Q: What does DFT-PBEsol give for a neutral B interstitial defect (B(i)) in AuBe5-type ZrCu5 (cell size N_atoms = 24)?
A: The density of states within about 0.4 eV of the Fermi level is 0.398 states/eV per atom.

Task: estimate the DFT-PBEsol result for lithium iron(III) oxide (space group No. 166).
Answer: magnetic moment 0.25 μB per atom

Q: What does DFT-PBE give for a (1 1 0)-oriented WSiO4 surface (space group No. 109) (t_film = 6.5 Å) (remark: doubtful: it includes the strain energy of another functional's geometry)?
A: The surface energy is 1.11 J/m².

Q: What does rVV10 give for a thin film exposing the (001) face of cobalt (approximately 10 Å thick)?
A: The magnetic moment is 1.67 μB per atom.

Q: What does HSE06@PBE give for substitutional P on the S site (P(S)) in a sheet of MoSSe (x_P = 8.33%)?
A: The electron affinity is 5.27 eV.

Task: estimate the DFT (r2SCAN) result for ZrSi2 (space group Cmcm).
Answer: lattice constant a 3.688 Å, lattice constant b 14.86 Å and lattice constant c 3.667 Å
When it is measured, a = 3.698, b = 14.761, c = 3.665 Å (X-ray powder diffraction, on the paper's own axes).

Q: What does DFT-PBEsol give for Sb substituting for Te (3-fold site) in SnGe2SeTe2 (space group P3m1) (1 in 8)?
A: The calculated widest gap near the Fermi level is 0.223 eV and the calculated gap between filled and empty levels is 0.000 eV.

Task: estimate the DFT (r2SCAN) result for a (0 1 0)-oriented ordered Mg0.6Zn0.4O surface (space group No. 71) (t_film = 8.6 Å).
Answer: electron affinity 2.19 eV

Task: estimate the PET-OMat-S+D3(BJ) (machine-learned potential) result for a (11-20)-oriented silver bismuth sulfide surface (space group No. 166) (t_film = 6.2 Å).
Answer: surface energy 0.52 J/m²

Q: What does PET-OMAD-S+D3(BJ) (machine-learned potential) give for ZnS (space group Imm2)?
A: The volume is 18.7 Å³ per atom.
Experiment gives ZnS (8-layer polytype, P63mc) a volume of 19.71 Å³/atom (diffraction).

Q: What does DFT-PBEsol give for a neutral Li interstitial in Si (space group P-1) (32-atom cell, from the pure elements)?
A: The formation energy is -0.29 eV.

Task: estimate the DFT-PBE result for a neutral Se vacancy (6-fold site) in Ti3Se4 (space group P63/m) (28-atom cell).
Answer: density of states within about 0.4 eV of the Fermi level 0.748 states/eV per atom